Simulation summary

PBEsol run on rock-salt muriate of potash (001) surface (space group Fm-3m), 6.2 Å film finished: EA = 1.24 eV; vs expt.: KCl (Fm-3m): electron affinity 0.38 eV (single crystal, additively coloured crystal with K colloids, 300-450 C, assuming metal work function 2.2 eV, electronic conductivity temperature dependence)
PBE run on Al2Cd2InO8Sc (space group Pm) finished: volume per atom = 12.4 Å³ per atom
PBEsol run on TaNbC2 (space group C2/m), (100) surface, 17.8 Å film finished: DOS within ~0.2 eV of EF = 0.301 states/eV per atom
r2SCAN run on zinc-blende GaAs (space group F-43m), (110) surface, 22.0 Å film finished: ionisation energy = 5.14 eV; vs expt.: ionisation energy 5.5 eV (zinc blende, single crystal, (110) face, cleaved in UHV)
HSE06 run on nickel monoxide (space group R-3m), gold substituting for nickel (Au_Ni), 1 in 14 finished: calculated widest DOS gap near the Fermi level EF = 1.746 eV, calculated occupied-unoccupied gap = 0.000 eV, net spin magnetisation per cell = 1 Bohr magnetons, largest local magnetic moment (spin contribution) = 1.651 Bohr magnetons; vs expt.: undoped NiO (R-3m): band gap 4.0 eV (powder, O K-edge x-ray emission and absorption)
PBEsol run on Zn3Zr (space group P63/mmc) (remark: doubtful: the cell and its end members may not have kept one structure) finished: mixing enthalpy (reference states: Zr and Zn, both in space group P63/mmc) = -306.3 meV per atom
r2SCAN run on epsilon-elemental iron (0001) surface, 15.4 Å film (remark: doubtful) finished: DOS within ~0.2 eV of EF = 1.349 states/eV per atom
LDA run on FeLi6N4Ni (space group I222), neutral vacant lithium site (Va_Li) (next to 4 N), 24-atom cell finished: mean radial displacement of the defect's first coordination shell (positive outward) = 0.076 Å, max. displacement of host atoms = 0.345 Å